Calculated properties

| compound | space group | case | observed | functional | remark | result |
|---|---|---|---|---|---|---|
| GaScYN$_3$ | P3m1 | +1.5% uniaxial strain along [1-100] | - | r²SCAN | - | strain energy per atom 1.262 meV per atom; uniaxial stress (tension positive) 2.240 GPa |
| Au$_2$SrO$_2$ | I4$_1$/amd | - | - | r²SCAN+D4 | - | effective mass of electrons 0.15 m₀ |
| CsC$_4$N$_3$ | P$\bar{1}$ | - | - | r²SCAN | - | static ε$_r$ 4 |
| B-type yttrium sesquioxide | - | +1.12% shear strain between [100] and [010] | unstrained Y2O3 (bixbyite, Ia-3): band gap = 5.5 eV | DD-RSH-CAM | - | calculated min. direct gap 7.276 eV |
| FeSi2 | Fm-3m | - | FeSi2 (Cmce): formation enthalpy = -18.6 kcal/mol, or -0.269 eV/atom (298 K) | AM05 | - | E$_{form}$ -0.4 eV per atom |
| LiAlI4 | I-4 | - | - | GGA-PBEsol | doubtful | effective mass of electrons 0.82 m₀ |
| AlGa3S2Te4 | P1 | - | - | GGA-PBEsol | - | bulk elastic modulus 26 GPa |
| HgZn3S3Se | R3m | - | - | DD-RSH-CAM | - | calculated min. direct gap 2.494 eV |